Computed values

stibioclaudetite (SbAsO3) (space group P21/c) by HSE06+D3 → calculated least direct gap 3.46 eV, calculated band gap with spin-orbit coupling 3.45 eV, density 5.09 g/cm³, energy above competing phases 33 meV/atom
NaMgH3 (space group R-3c) by HSE06 → calculated least direct gap 4.88 eV
chalcopyrite AgFeSe2 (space group I-42d) by HSE06 → calculated least direct gap 1.79 eV
Li3Sn3AsP2 (space group P31m) by HSE06 → calculated least direct gap 0.76 eV
AlOI (space group Pmmn) by HSE06 → calculated least direct gap 3.12 eV
RbNa2Au3Bi2 (space group R-3m) by HSE06 → calculated least direct gap 0.31 eV
NaAlP2S6 (space group Fdd2) by r2SCAN → calculated least direct gap 2.98 eV
BeV2O6 (space group C222) by PBE → calculated least direct gap 2.31 eV
NaCa4(BO3)3 (space group P1) by HSE06 → calculated least direct gap 6.46 eV
MgZnSi2O6 (space group C2/c) by r2SCAN → calculated least direct gap 4.90 eV
ordered BiI0.5Br0.5 (space group C2/m) by rev-vdW-DF2 → calculated least direct gap 0.45 eV [lab value: BiI0.5Br0.5 (alloy, C2/m): band gap = 0.1 eV (77 K, laser ARPES on cleaved)]
K2PtH6 (space group Fm-3m) by HSE06 → calculated least direct gap 5.17 eV